Compound, Symmetry, Case, Method, Remark, Result, experimental value
Nb2InB2, Cmmm, -, r²SCAN-L, -, cell volume per atom 14 Å3/atom, -
TaTi3S4Se4, P3m1, -, r²SCAN+D3(BJ), -, calculated band-gap energy 0.0 eV, -
cristobalite-type AlPO4, "I-4, no. 82", -, LDA, -, cell volume per atom 15 Å3/atom, "AlPO4 (P3221): volume 12.88 Å³/atom (298 K, diffraction)"
monoclinic Al2AgLiTe2Se2, "C2, no. 5", -, r²SCAN+rVV10, -, electron band mass 0.21 m_0, -
trigonal Zn3HgCd2O6, "P3m1, no. 156", in the unit cell of Mg2HgZn3O6, LDA, -, calculated band-gap energy 0.0 eV, -
Ba2IrZnO6, Fm-3m, -2% biaxial strain in the (001) plane, r2SCAN, not the ground state, "highest spin magnetic moment among all atomic sites 1.302 Bohr magnetons; strain energy 6.673 meV atom⁻¹; average in-plane normal stress (+ tensile, − compressive) -4.258 GPa", -
cubic ordered Mg0.5Zn0.5Sr, "Fm-3m, no. 225", -, PBEsol, without LO-TO splitting, highest-frequency Γ mode without LO–TO splitting 175 1/cm, -
La3Y3Zn3Mg2Al, Imm2, -, r2SCAN, -, ρ_calc 5.009 g/cc; average nearest-neighbour interatomic distance 3.193 Å; lattice parameter along the a axis 5.284 Å; length of lattice vector b 15.96 Å; lattice parameter c 7.508 Å; avg. NN distance at the Mg site (8 neighbors) 3.283 Å, -
tetragonal Cu2MgAu, "P4/mmm, no. 123", -, LAK, -, D(E) averaged from about 0.2 eV below to about 0.2 eV above EF 0.296 states/eV per atom; average vF 10.57 10⁵ m/s, -
tetragonal MgCs2H4, "I4/mmm, no. 139", uniaxially strained by -0.8% along [100], HSE06, -, cell volume per atom 20 Å3/atom, unstrained MgCs2H4 (Pnma): volume 23.59 Å³/atom (diffraction)
cubic ReO3, -, 12 GPa, HSE06, -, frequency of the lowest Γ-point optical mode (negative values denote imaginary frequencies) 390.0 1/cm, -
orthorhombic WZr2Si6, "C222, no. 21", in the unit cell of Ta2WSi6, SevenNet-0 (machine-learned potential), -, frequency of the lowest Γ-point optical mode (negative values denote imaginary frequencies) 101.8 1/cm, -
Hf2ZrCuN, P4/mmm, on the lattice of Hf2ZrAgN, PBEsol, -, c-axis resistivity–mean free path product 13.51 10⁻¹⁶ Ω m², -
WC-type ZrS, "P-6m2, no. 187", +1% biaxial strain parallel to (10-10), PBEsol, -, cell volume per atom 17 Å3/atom, unstrained ZrS (P4/nmm): volume 19.88 Å³/atom (diffraction)
orthorhombic BaS3, "Aea2, no. 41", -, r²SCAN+D3(BJ), -, calculated band-gap energy 1.4 eV, "BaS3 (P-421m): optical gap 2.6 eV (give or take 0.1, at room temperature, from a Tauc plot of transmittance, on a polycrystalline film)"
KMg4P3, P4/mmm, -, PBEsol, without LO-TO splitting, highest-frequency Γ mode without LO–TO splitting 358 1/cm, -